First-principles data

r²SCAN+rVV10 run on orthorhombic Ca2MnAs2 (#72) finished: formation enthalpy = -1.17 eV atom⁻¹
isotropic Eliashberg theory in r²SCAN run on tetragonal HfTi2Al5 (#139) finished: superconducting Tc within the isotropic approximation to Eliashberg theory = 0.0 K
r²SCAN run on ilmenite-type LiAsO3 (R-3) finished: bulk modulus = 105 GPa
r²SCAN run on Rb3Nb(O2)4 (I-42m) finished: average volume per atom = 16.7 Å^3/atom
r²SCAN, for the best-conducting or the mean polarisation run on V6GeC3 (P21/m) (remark: above a zero of ε1 at 1.24 eV that is too damped to count) finished: lowest plasmon energy for the electric field along the most conductive direction or averaged over directions = 22.26 eV
r²SCAN run on cubic Ti2Ni (#227), (1 1 1) surface plane finished: surface energy per unit area = 2.15 J/m^2
G0W0 from r²SCAN run on hexagonal ZrTi2N (#194) finished: G0W0 electron lifetime at 2 eV = 4.0 fs, mean free path for inelastic scattering of 2 eV electrons at the G0W0 level = 1.0 nm, mean free path for inelastic scattering of 5 eV electrons at the G0W0 level = 0.3 nm, τh at 2 eV (G₀W₀) = 2.5 fs, inelastic mean free path (IMFP) of 2 eV holes from G₀W₀ = 0.61 nm
HSE run on tetragonal Bi2CdO2Se2 (#115) finished: calculated smallest direct gap = 2.16 eV
HSE06+D3 run on tetragonal Ag2CdSiTe4 (#121) finished: formation enthalpy = -0.17 eV atom⁻¹
Boltzmann equation in r²SCAN run on monoclinic Al4SiO8 (#12) finished: coherence fraction κC/(κP + κC) at 300 K from r2SCAN BTE calculations = 1.99 %, ratio of largest to smallest principal lattice thermal conductivity at 300 K from the phonon Boltzmann equation at the r²SCAN level = 2.42, minimum principal component of κph(300 K) from the BTE at the r²SCAN level = 17.15 W/mK, mean relative phonon linewidth at 300 K (BTE, r2SCAN) = 1.02 %, isotropic average of the lattice thermal conductivity at 300 K at the r2SCAN level = 27.78 W/mK
HSE run on monoclinic ordered Hg0.5Cd0.5O (#12), temperature: 300 finished: largest principal value of the lattice thermal conductivity tensor at 300 K (HSE06, phonon BTE) = 12.46 W/mK, κL,avg (300 K, isotopically pure, BTE, HSE06) = 9.05 W/mK, fraction of the scattering of heat-carrying phonons arising from four-phonon (4ph) processes in an HSE06 Boltzmann transport calculation at 300 K = 9.4 %, HSE06 BTE mean free path Λ50 at 50% thermal conductivity accumulation at 300 K = 52.2 nm, lattice thermal conductivity along the a axis at 300 K from the Boltzmann transport equation with HSE06 = 7.22 W/mK, lattice thermal conductivity along the b axis at 300 K from the Boltzmann transport equation with HSE06 = 7.22 W/mK
r²SCAN run on α-NaVO3 (C2/c) finished: average volume per atom = 13.8 Å^3/atom; vs expt.: NaVO3 (Cc): volume = 13.74 Å³/atom (diffraction)